Simulation summary

In the lab, Sn3SSe5 (alloy, P-3m1) shows an optical gap of 1.41 eV (300 K, piezoreflectance). Sn3SSe5 [P3m1] was studied in DFT-LDA, where its calculated bandgap equals 0.32 eV.
Zn2SSe [P-4m2] (-0.5% uniaxial strain along [100]) was studied in SevenNet-l3i5 (machine-learned potential), where its lowest ω_opt(Γ) (< 0 if imaginary) equals 78.11 cm-1.
Within DFT (PBE), In3AsSb2 [Imm2] is found to have a lowest ω_opt(Γ) (< 0 if imaginary) of 41.87 cm-1.
In experiments on CrSb (P63/mmc), the volume is 19.88 Å³/atom (diffraction). Within DFT (PBE), NiAs-type chromium antimonide is found to have a volume per atom of 20.5 Å^3/atom.
InCuF2Cl2 [P4mm] was studied in PBE+D3(BJ), where its density of electronic states g(E) within roughly 0.2 eV on either side of the Fermi level equals 0.223 states/eV per atom.
SnTiSr2O6 [I4/m] (on the lattice of Sr2ZrSnO6) was studied in r2SCAN meta-GGA, where its electron effective mass m* equals 0.52 m0.
Co4Mn2GeSb [R-3m] (-3% biaxial strain in the (0001) plane, other dimensions held) was studied in DFT (PBE), where its magnetic moment per atom equals 1.35 μB per atom.
Within DFT (PBEsol), Pb2BiTaO6 [Amm2] (-2.25% biaxial strain in the (001) plane) is found to have a volume per atom of 16.6 Å^3/atom.
Within DFT (PBEsol), Ag4AsF [R-3m] is found to have a ΔHf of -0.19 eV atom⁻¹.
Within DFT (PBE), Co12Nd2P7 [P-6] is found to have a volume per atom of 12.3 Å^3/atom.
Within PBE+D3(BJ), SnZrHfS6 [P3m1] is found to have a ΔHf of -1.31 eV atom⁻¹.
Zr3HfO8 [C2/m] (-4.5% uniaxial strain along [010]) was studied in BLYP, where its calculated minimum direct energy gap equals 3.610 eV.
CaPbHfTiO6 [I-4] (-2% biaxial strain in the (110) plane) was studied in DFT (PBE), where its energy difference ΔE with respect to the unstrained lattice equals 12.24 meV atom⁻¹ and its average in-plane stress (tensile positive) equals -7.699 GPa.
Ge6Si5C [P3m1] was studied in PET-MAD-S 1.6 (machine-learned potential), where its elastic constant C44 equals 45.98 GPa, its Poisson's ratio (Hill) equals 0.247, its estimated Vickers hardness (empirical correlation) equals 7.890 GPa, its longitudinal sound velocity vl (polycrystalline) equals 6.133 km s⁻¹, its transverse wave speed cT in a polycrystalline solid equals 3.556 km s⁻¹ and its θD from elastic constants equals 435.0 K.
In experiments on PbZrO3 (Amm2), a = 4.134, b = 5.89, c = 5.897 Å (diffraction, on the paper's own axes). In experiments on unstrained PbZrO3 (Pbam), the density is 8.3 g/cm³. PbZrO3 (lead zirconate) [Amm2] (+0.75% uniaxial strain along [010]) was studied in DFT (PBEsol), where its length of lattice vector a equals 4.110 Å, its b-axis lattice constant equals 5.907 Å, its c lattice constant equals 5.977 Å, its D_calc equals 7.928 g/cm³, its average nearest-neighbour interatomic distance equals 2.097 Å and its shortest Pb nearest-neighbour distance equals 2.352 Å.
Within r2SCAN meta-GGA, Ti2ZrHfSi4 [Pmmm] (at 12 GPa) is found to have a volume per atom of 14.8 Å^3/atom.